WC+SOC predicts that D022 Pd3Nb (space group I4/mmm) has a calculated bandgap of 0.0 eV. HSE06+D3 gives Cl3F (space group Cmc2_1) (2 GPa) a calculated bandgap of 4.1 eV. rSCAN predicts that MoS3 (molybdenum sulfide) (space group P6_3) has a calculated bandgap of 0.6 eV. r2SCAN gives SrAgPdSi2 (strontium silver palladium silicide) (space group I-4m2) a calculated bandgap of 0.0 eV. PBEsol gives β-Ga2Se3 (space group Cc) (+1.5% biaxial strain in the (010) plane) a calculated bandgap of 1.0 eV. In experiments on unstrained Ga2Se3 (β, Cc), the band gap is 1.98 eV (300 K, indirect, optical absorption). B1WC gives InGaP2 (indium gallium phosphide) (space group Cmmm) (3 GPa) a calculated bandgap of 1.9 eV. Experiment gives InGaP2 (phase not stated) at ambient pressure a band gap of 1.8 eV. PBEsol gives Zn3Hg3Se4Te2 (space group Cm) (1 GPa) a calculated bandgap of 0.0 eV. r2SCAN gives chalcopyrite ZnSiN2 a calculated bandgap of 3.8 eV. GW (G0W0@HSE06) gives Ba3Y4O9 (barium yttrium oxide) (space group R-3) a calculated bandgap of 5.2 eV. Measurements on Ba3Y4O9 (R3) find a band gap of 5.59 eV (powder, diffuse reflectance). PBEsol predicts that Ru4La4Si3Ge (space group I4mm) has a calculated bandgap of 0.0 eV. HSE06+D3 gives Au2SiTe3 (space group Cmc2_1) a calculated bandgap of 1.7 eV. HSE06 predicts that cristobalite-type BAsO4 (space group I-4) (-2.4% biaxial strain in the (110) plane) has a calculated bandgap of 6.9 eV. r2SCAN predicts that La3Ge (lanthanum germanide) (space group Pm-3m) (same cell size and shape as La3Sn) has a calculated bandgap of 0.0 eV. PBEsol+D3(BJ) predicts that wurtzite BP has a calculated bandgap of 0.8 eV. As measured, BP (zinc blende, F-43m) has a band gap of 2.0 eV. GW (G0W0@HSE06) predicts that chalcopyrite CuBS2 has a calculated bandgap of 2.8 eV. Experiment gives it a band gap of 3.61 eV (powder, UV-Vis diffuse reflectance). PBEsol+D3(BJ) gives SrZnO2 (strontium zinc oxide) (space group R-3m) a calculated bandgap of 2.3 eV. In the lab, SrZnO2 (Pnma) shows a band gap of 3.95 eV (nanostructure, optical absorption edge). r2SCAN+D3(BJ) gives GaIn3TeSe2S (space group Cm) a calculated bandgap of 0.8 eV. HSE06 predicts that RbPBr6 (space group C2/m) (same cell size and shape as RbPCl6) (remark: doubtful) has a calculated bandgap of 1.2 eV. HSEsol+SOC predicts that AlIn4N3Sb2 (space group Cm) has a calculated bandgap of 0.0 eV. PBEsol gives RbLiSnCl6 (rubidium lithium tin chloride) (space group P312) a calculated bandgap of 3.0 eV. HSE06 gives intermetallic CsNa2Bi (space group Pmmn) (3 GPa) a calculated bandgap of 1.1 eV. LMBJ predicts that CaO (calcium oxide) has a calculated bandgap of 5.5 eV. In the lab, it shows a band gap of 6.9 eV (direct, optical). MS-B86bl predicts that LiLa2AuO2Te2 (space group P-4m2) (+1.5% biaxial strain in the (001) plane, other dimensions held) has a calculated bandgap of 1.4 eV. DD-r2SCANH gives Zn2AgCuRb2Se4 (space group C2/m) a calculated bandgap of 3.3 eV.